Calculated properties

According to HSE06, tetragonal GaAg2Ca3 (P4/mmm) ((100) biaxial strain, ε = +2%) has a calculated band gap of 0.00 eV. According to r²SCAN, tetragonal InPd2Zr2P (I-42d) ((100) biaxial strain, ε = +2.25%) has a volume of 20.3 Å3/atom. As measured, unstrained MoN (P63mc) has a volume of 10.01 Å³/atom (diffraction). According to PBEsol, orthorhombic molybdenum mononitride (MoN) (Pnma) (-1.6% [001] uniaxial strain) has a volume of 9.8 Å3/atom. At the r²SCAN level, monoclinic Sc4GeAsTe2 (P2/m) shows a formation enthalpy of -1.38 eV atom⁻¹. According to r2SCAN+D3(BJ), trigonal Al2GaAs3 (P3m1) ((0001) biaxial strain, ε = +3.6%) has an electron effective mass m* of 0.12 m0. At the HSE06 level, monoclinic KRbC2 (Cc) shows a density of 2.208 g/cm^3, a mean nearest-neighbor separation of 2.131 angstrom, a lattice constant a of 9.984 angstrom, a unit-cell parameter b of 15.61 angstrom, a cell length c of 7.108 angstrom and a conventional-cell β of 126.2 deg. According to PET-OMat-S (machine-learned potential), orthorhombic CoV11 (Immm) (-2.4% [001] uniaxial strain) has a strain energy of 1.492 meV/atom and a σ_uniaxial (tensile > 0) of -1.629 GPa. According to PBEsol, monoclinic Ni2Ag2W (C2/m) has a density of states within about 0.2 eV of the Fermi energy of 0.359 states/eV per atom.